DFT results

crystal	symmetry	system	theory	result	measured
ordered MoSe1.5Te0.5	No. 156	+2.4% (0001) biaxial strain	HSE06@PBE	calculated energy band gap 0.92 eV	MoSe1.5Te0.5 (alloy, P63/mmc): optical gap = 1.42 eV (1 layer, photoluminescence peak)
lonsdaleite-type Sn	-	-	DFT-LDA	elastic modulus C44 19.73 GPa; Hill-averaged Poisson ratio 0.276; H_V (empirical estimate) 3.680 GPa; longitudinal sound velocity v_l (polycrystalline) 3.696 km/s; shear sound speed (polycrystalline) 2.056 km/s; θ_D from the mean sound velocity 210.0 K	Sn (I41/amd): Poisson's ratio = 0.33 (293 K, annealed), Vickers hardness = 5 kgf/mm², transverse speed of sound = 1.67 km/s (polycrystal, 295 K); Sn (phase not stated): Debye temperature = 195 K (calorimetric, low-temperature limit); Sn (tetragonal, I41/amd): longitudinal speed of sound = 3293 m/s (polycrystal)